formula & space group & system & method & remark & result & measured \\
\hline
trigonal Mn2Rh3Sb & P-3m1, trigonal & +1.5% biaxial strain in the (0001) plane & PBEsol & - & strain normal to the (0001) plane -1.040 % & - \\
tetragonal La12Pb3Al & P4/mmm, tetragonal & - & PBEsol & - & elastic constant C33 68.08 GPa; elastic constant C44 31.78 GPa; Poisson's ratio (Hill average) 0.272; longitudinal speed of sound in a polycrystal 3.151 km/s; transverse speed of sound in a polycrystal 1.765 km/s; elastic Debye temperature 187.1 K & - \\
orthorhombic Cs2PbClI3 & Immm, orthorhombic & - & PBEsol & - & volume 48 Å³/atom & - \\
tetragonal tin & P4_32_12, tetragonal & - & PBEsol & - & volume 30 Å³/atom & Sn (I41/amd): volume = 27.06 Å³/atom (298 K, diffraction) \\
monoclinic In3GaP4O16 & C2, monoclinic & - & HSE06 & - & calculated smallest direct gap 4.570 eV & - \\
rhombohedral IrAlF6 & R-3, rhombohedral & - & HSE06 & - & volume 12 Å³/atom & - \\
tetragonal BaAgPO4 & P-42_1m, tetragonal & - & r2SCAN & - & mean electron effective mass 0.56 m_e & - \\
trigonal TiSn2S2Se4 & P3m1, trigonal & at 3 GPa & HSE06 & - & calculated band gap 0.5 eV & - \\
tetragonal LaAu4Al3 & P4/mmm, tetragonal & - & WC & - & density of states within about 0.2 eV of the Fermi level 0.541 states/eV per atom & - \\
tetragonal La2Ir3InSi4 & P-4m2, tetragonal & at 1.5 GPa & BEEF-vdW & doubtful & density of states within about 0.2 eV of the Fermi level 0.623 states/eV per atom & - \\
rhombohedral Ti3MoC4 & R-3m, rhombohedral & - & PBEsol & - & density of states within about 0.2 eV of the Fermi level 0.290 states/eV per atom; shear modulus (Hill average) 207.1 GPa; Young's modulus (Hill average) 502.6 GPa; elastic constant C11 566.9 GPa; elastic constant C12 141.7 GPa; elastic constant C13 169.3 GPa & - \\
trigonal BeCdHgSe3 & P3m1, trigonal & +1% biaxial strain in the (0001) plane, other dimensions held & WC & - & calculated smallest direct gap 0.195 eV & - \\
orthorhombic Co3Ga & Cmcm, orthorhombic & - & PBEsol & - & net magnetic moment 0.8 μB/atom & - \\
tetragonal Sc5Au3 & P4/mmm, tetragonal & - & HSE06 & without LO-TO splitting & highest zone-center phonon frequency 233 cm-1 & - \\
cubic Sr6TaO8 & Fm-3m, cubic & - & LDA & - & density of states within about 0.4 eV of the Fermi level 0.260 states/eV per atom & - \\
tetragonal Ba2AlAgO4 & P4/mmm, tetragonal & - & r2SCAN & doubtful & mean electron effective mass 1.40 m_e & - \\
AlPbSb & P-3m1 & - & r2SCAN & - & calculated band gap 0.0 eV & - \\
monoclinic C10H2Cl2O2S2 & P2_1/c, monoclinic & at 2 GPa & rVV10 & - & calculated smallest direct gap 0.472 eV & - \\
PtNi7 & P-6m2 & - & HSE06 & doubtful: the cell isn't fully relaxed & formation energy -0.2 eV/atom & - \\
rhombohedral Mg2InN & R-3m, rhombohedral & - & BEEF-vdW & without LO-TO splitting & highest zone-center phonon frequency 463 cm-1 & - \\
tetragonal LiCd2GaTe4 & I-4, tetragonal & - & MACE-MPA-0 (machine-learned potential) & without LO-TO splitting & highest zone-center phonon frequency 310 cm-1 & - \\
triclinic C12H8N2Te4 & P-1, triclinic & at 0.5 GPa & r²SCAN+D3(BJ) & - & volume 13 Å³/atom & - \\
monoclinic Zn2MoO4 & C2/c, monoclinic & - & N12 & doubtful: it includes the strain energy of another functional's geometry & formation energy -1.5 eV/atom & - \\
K2Au2TiSe4 & C222 & - & TASK & - & calculated band gap 1.6 eV & - \\
rhombohedral LiAg2PCl6 & R3, rhombohedral & -2% biaxial strain in the (0001) plane & r²SCAN+D3(BJ) & - & energy relative to the unstrained cell 1.800 meV/atom; mean in-plane stress, positive in tension -0.397 GPa & - \\
monoclinic La3Cu2Zn4 & C2/m, monoclinic & +2.4% shear strain between [100] and [010] & HISS & - & density of states within about 0.2 eV of the Fermi level 0.659 states/eV per atom; energy relative to the unstrained cell 0.569 meV/atom; shear stress 0.391 GPa & - \\
beta-molybdenum monoboride & Cmcm, orthorhombic & +1.6% uniaxial strain along [010] & MVS & doubtful: the k-mesh, or the interpolation on it, may be too coarse & density of states within about 0.2 eV of the Fermi level 0.461 states/eV per atom; mean Fermi velocity 5.827 10⁵ m/s & - \\
orthorhombic carbon dioxide & Pnma, orthorhombic & at 1 GPa & HSE06+D3 & - & calculated band gap 8.5 eV & - \\
gamma′-TiCo3 & - & +1.5% biaxial strain in the (110) plane & LDA & doubtful & volume 11 Å³/atom & unstrained TiCo3 (Pm-3m): volume = 11.38 Å³/atom (diffraction) \\
monoclinic Sr2MnO3 & C2/c, monoclinic & -2% biaxial strain in the (001) plane & PBEsol & not the ground state; doubtful: the gap is so narrow that the bands may be crossed or inverted & calculated band gap 0.1 eV & - \\
tetragonal RbMnBi & P4/nmm, tetragonal & - & rev-vdW-DF2 & - & volume 32 Å³/atom & - \\
tetragonal CoPt4Ni3 & I4/mmm, tetragonal & - & PBEsol & - & density of states within about 0.2 eV of the Fermi level 1.407 states/eV per atom; spin polarisation near the Fermi level -58.10 %; shear modulus (Hill average) 108.7 GPa; Young's modulus (Hill average) 285.1 GPa; elastic constant C11 366.6 GPa; elastic constant C12 207.0 GPa & - \\